compound; space group; system; theory; remark; result; measured
orthorhombic YSc2N3; Immm; (001) surface, 14.7 Å film; DFT (PBEsol); -; "mean distance to the nearest neighbour 2.196 Å; distance between the film's outermost nuclei 12.96 Å; shortest distance between two atoms 2.127 Å"; -
trigonal MgZn2O3; P3m1; Cu incorporated on the Zn sublattice (site 3 of 4), 8.33% Cu; DFT (PBEsol); doubtful; "net spin moment of the cell 0.998 μB; largest spin moment on one atom 0.547 μB"; -
In2Ga2As3N; Pm; -; revPBE; doubtful: it includes the strain energy of another functional's geometry; energy of mixing from InGaN2 and InGaAs2 in the Pmc21 structure 114.5 meV/atom; -
Pt2Mo-type VNi2; -; (110) surface, 10.2 Å film; DFT (LDA); -; calculated band gap 0.00 eV; -
magnesia; -; (110) surface, 7.5 Å film; SevenNet-l3i5 (machine-learned potential); -; surface energy 2.08 J/m2; MgO (Fm-3m): mean surface energy 1 J/m² (298 K)
gamma-yttrium pyrosilicate; -; (010) surface, 5.4 Å film; HSE06@PBE; -; calculated band gap 5.48 eV; -
B2PN; -; sheet; DFT (LDA); -; ionization potential 4.98 eV; -
tetragonal NbSiC2; P-4m2; -; DFT (PBEsol); doubtful; density of states within about 0.4 eV of the Fermi level 0.570 states/eV per atom; -
orthorhombic ordered PdSn0.5Ge0.5; Pmn21; (100) surface, 5.3 Å film; DFT (LDA); doubtful; density of states within about 0.2 eV of the Fermi level 0.454 states/eV per atom; -
Ga4AsP3; P-43m; Ge substituting for As, 1 in 4; DFT (PBEsol); -; substitution energy 1.28 eV; -
Sc4AlN5; Immm; (010) surface, 4.4 Å film; LAK; -; ionization potential 3.73 eV; -
beta-tin(IV) nitride; -; (0001) surface, 8.7 Å film; DFT (PBE); -; "mean distance to the nearest neighbour 2.026 Å; distance between the film's outermost nuclei 7.684 Å; shortest distance between two atoms 1.968 Å"; -
tetragonal LiFeP; P4/nmm; (100) surface, 5.5 Å film; SevenNet-0 (machine-learned potential); -; surface energy 1.24 J/m2; -
6H-silicon carbide; -; P incorporated on the C sublattice (site 1 of 3), 1 in 24; PW91; doubtful: it includes the strain energy of another functional's geometry; substitution energy 2.76 eV; -
orthorhombic VCoAg; Imm2; (100) surface, 7.5 Å film; DFT (PBE); doubtful; "mean distance to the nearest neighbour 2.388 Å; distance between the film's outermost nuclei 6.628 Å; shortest distance between two atoms 2.179 Å"; -
tetragonal LaPd2Sb2; P4/nmm; (100) surface, 6.9 Å film; DFT (LDA); -; "mean distance to the nearest neighbour 2.716 Å; distance between the film's outermost nuclei 5.246 Å; shortest distance between two atoms 2.525 Å"; -
fcc metallic lead; -; -; DFT (PBE); -; "Drude plasma energy (mean over directions) 8.850 eV; resistivity times mean free path, ρλ (mean over directions) 8.684 10⁻¹⁶ Ω m²"; plasma energy 7.36 eV (from a Drude fit to permittivity)
trigonal LiCrPBr; P3m1; (11-20) surface, 5.3 Å film; HSEsol; -; largest spin moment on one atom 3.541 μB; -
YScN2; C2/m; -; DFT (PBE); -; shortest distance between two atoms 2.265 Å; -
monoclinic BaHfGe2Cl; Cc; -; PET-OMat-S (machine-learned potential); -; bulk modulus 33 GPa; -
anti-K2NiF4-type Ca4Bi2O; -; (100) surface, 11.8 Å film; DFT (r2SCAN); -; surface energy 0.96 J/m2; -
TaAsCl; R3m; sheet, 1 layer; PET-MAD-S 1.6 (machine-learned potential); doubtful: it includes the strain energy of another functional's geometry; formation energy -0.62 eV/atom; -
monoclinic Nb5VN3; Cm; (010) surface, 18.2 Å film; DFT (PBE); -; surface energy 2.68 J/m2; -
trigonal ordered Hf0.75Zr0.25S2; P-3m1; Y incorporated on the Hf sublattice (site 1 of 2), 1 in 9; SevenNet-0 (machine-learned potential); doubtful: it includes the strain energy of another functional's geometry; substitution energy 0.30 eV; -
CdZnSSe; P3m1; As substituting for S (next to 3 Cd and 1 Zn), 1 in 8; MACE-MPA-0+D3(BJ) (machine-learned potential); -; substitution energy 1.99 eV; -
NiSi; Pmmn; (001) surface, 9.4 Å film; DFT (PBEsol); -; density of states within about 0.2 eV of the Fermi level 0.461 states/eV per atom; -
monoclinic CsYAg8; C2/m; -; DFT (PBE); -; shortest distance between two atoms 2.741 Å; -
trigonal BeCdZnSe3; P3m1; (11-20) surface, 7.9 Å film; HSE06@PBE; -; electron affinity 3.54 eV; -
Zr3Cd; -; (111) film, about 8 Å thick; DFT (PBE); -; work function 4.00 eV; -
monoclinic CoCu; P2/m; -; WC; -; "density of states within about 0.2 eV of the Fermi level 0.856 states/eV per atom; spin polarisation near the Fermi level -60.43 %; largest spin moment on one atom 1.569 μB"; -
trigonal Li2FCl; P3m1; (11-20) surface, 7.1 Å film; optB88-vdW; -; ionization potential 7.41 eV; -
HfSn2; -; (0001)-oriented slab, about 13 Å thick, with Pb for the outermost Sn; DFT (PBEsol); -; "mean distance to the nearest neighbour 2.943 Å; height between the outermost atoms 10.70 Å; distance from a replaced site to the nearest atom of the rest of the film 3.159 Å"; -